Calculated properties

vdW-DF-cx predicts that tetragonal BaCuRuAs2 (#119) (remark: doubtful: it includes the strain energy of another functional's geometry) has a formation energy of -0.49 eV/atom.
PET-OMAD-S (machine-learned potential) predicts that monoclinic HfSnS3Se (#8) (remark: doubtful: it includes the strain energy of another functional's geometry) has a formation energy of -0.93 eV/atom.
r2SCAN gives tetragonal K2Na3Cl5 (#139) a formation energy of -2.12 eV/atom.
LDA gives an ultrathin sheet of rhombohedral InGaSSe (#160) (1L) a formation energy of -0.56 eV/atom.
PBEsol gives orthorhombic Ba2Sr3CdO6 (#25) a formation energy of -2.44 eV/atom.
r2SCAN gives triclinic HfZrBr3Cl5 (#1) (remark: doubtful: it includes the strain energy of another functional's geometry) a formation energy of -1.98 eV/atom.
PET-OMat-S (machine-learned potential) predicts that Nb3MoCo2 (Fmm2) has a formation energy of -0.11 eV/atom.
LAK gives Ba2PbTi3O9 (P3m1) (remark: doubtful: it includes the strain energy of another functional's geometry) a formation energy of -3.16 eV/atom.
MACE-MPA-0 (machine-learned potential) gives rhombohedral FeCoSi4 (#166) a formation energy of -0.39 eV/atom.
PET-OMat-S (machine-learned potential) predicts that orthorhombic Al2PAs (#31) has a formation energy of -0.55 eV/atom.
Experiment gives HfN (Fm-3m) a formation enthalpy of -374 kJ/mol (298 K). SevenNet-0 (machine-learned potential) gives hexagonal HfN (#194) a formation energy of -1.77 eV/atom.
SevenNet-l3i5 (machine-learned potential) gives tetragonal Co2ZrSi2 (#139) a formation energy of -0.83 eV/atom.
rev-vdW-DF2 gives an ultrathin sheet of orthorhombic Sb2Se3 (#62) (1L) a formation energy of -0.13 eV/atom.
rev-vdW-DF2 gives a sheet of SnHgS2 (R3m) (1 layer) a formation energy of -0.10 eV/atom.
AM05 gives monoclinic PdPtGeSi (#6) (remark: doubtful: it includes the strain energy of another functional's geometry) a formation energy of -0.59 eV/atom.
In experiments on MoTe2 (P21/m), the formation enthalpy is -84 kJ/mol (powder, 298.15 K, quoted from O'Hare and Hope). PBE+rVV10L gives beta-MoTe2 (remark: doubtful: it includes the strain energy of another functional's geometry) a formation energy of -0.23 eV/atom.